Computed values

Task: estimate the hybrid DFT (HSE06) result for ZrAgZn2 (space group Fm-3m, no. 225).
Answer: lowest optical phonon at the zone centre (negative if imaginary) 123.4 cm⁻¹

Task: estimate the DFT (r2SCAN) result for Mg2Y2ZnAu3 (space group I4mm, no. 107).
Answer: lowest optical phonon at the zone centre (negative if imaginary) 41.55 cm⁻¹

Q: What does DFT (LDA) give for Mn2YBiO6 (space group R3, no. 146) (in the Mg2YBiO6 lattice)?
A: The largest spin moment on one atom is 3.840 μB.

Q: What does LC-ωPBE give for K2HgSnSe4 (space group I-42m, no. 121)?
A: The calculated band gap is 6.99 eV.
As measured, K2HgSnSe4 (tetragonal) has a band gap of 2.01 eV.

Q: What does sX-LDA give for YSc2InN4 (space group Pmmm) (+1.5% biaxial strain in the (010) plane)?
A: The calculated band gap is 1.47 eV.

Task: estimate the PBEsol+SOC result for FePt4Ni4 (space group I4/mmm, no. 139).
Answer: density of states within about 0.4 eV of the Fermi level 1.098 states/eV per atom, largest spin moment on one atom 2.937 μB and largest orbital moment on one atom, in size 0.059 μB

Task: estimate the MS1 result for tetragonal KN3 (uniaxial [100] strain of -3%, laterally clamped).
Answer: energy relative to the unstrained cell 3.540 meV/atom and uniaxial stress, positive in tension -1.528 GPa

Q: What does PET-OMat-S (machine-learned potential) give for ZrCuAl2 (space group Cmcm) (remark: without LO-TO splitting)?
A: The highest zone-center phonon frequency is 378 cm-1.

Q: What does RS-DDH give for AlBAs2 (space group P-4m2, no. 115)?
A: The calculated band gap is 1.19 eV.

Task: estimate the hybrid DFT (HSE06) result for Ga4PNSb2 (space group Pmm2, no. 25).
Answer: density of states within about 0.2 eV of the Fermi level 0.052 states/eV per atom

Task: estimate the PET-MAD-S 1.6 (machine-learned potential) result for InAlB2SbP3 (space group Pmm2, no. 25).
Answer: longitudinal speed of sound in a polycrystal 6.136 km/s, transverse speed of sound in a polycrystal 3.453 km/s and elastic Debye temperature 433.2 K

Q: What does DFT (r2SCAN) give for CsRbThBaS4 (space group P2/m, no. 10) (in the CsRbThPbS4 lattice)?
A: The calculated band gap is 2.49 eV.

Task: estimate the PBEsol+DMFT result for IrRhZnGa (space group F-43m).
Answer: largest lasting moment of a d shell in the paramagnet 0.036 μB, largest instantaneous moment of a d shell 1.129 μB and mass enhancement of the quasiparticles 1.051

Task: estimate the DFT (r2SCAN) result for SiGe3 (space group R-3m, no. 166).
Answer: density 4.626 g/cm³, mean distance to the nearest neighbour 2.412 Å, lattice constant a 3.967 Å, lattice constant c 38.86 Å and mean distance from the Si site to its 4 nearest neighbours 2.403 Å

Q: What does DFT (PBEsol) give for monoclinic BaCO3 (space group P21/m) (at 8 GPa)?
A: The static dielectric constant is 9.9.
When BaCO3 (Pnma) at ambient pressure is measured, the static permittivity is 8.53 (powder, 291 K, dielectric measurement at 200 kHz).

Q: What does optB88-vdW give for CaPbSe2 (space group R-3m, no. 166)?
A: The hole mass (harmonic mean over directions) is 0.282 m_e.